First-principles data

## In$_{6}$C$_{3}$N$_{2}$ (space group #166)
PBEsol results
ΔH$_{f}$: 0.66 eV per atom

## CaAuIn (space group Pnma), at 2 GPa
r²SCAN results
cell volume per atom: 23.3 Å^3/atom
experiment: CaAuIn (Pnma) at ambient pressure: volume 23.72 Å³/atom (diffraction)

## MnPd2 (space group Cmcm)
r²SCAN results
remark: not the ground state; without LO-TO splitting
highest optical phonon frequency at Γ: 223 1/cm

## NiNb$_{2}$S$_{4}$Se$_{2}$ (space group #12), +1.2% shear strain between [001] and [010]
rVV10 results
density of states within about 0.2 eV of the Fermi energy: 0.201 states/eV per atom
energy relative to the unstrained structure: 0.176 meV/atom
shear stress component: 0.230 GPa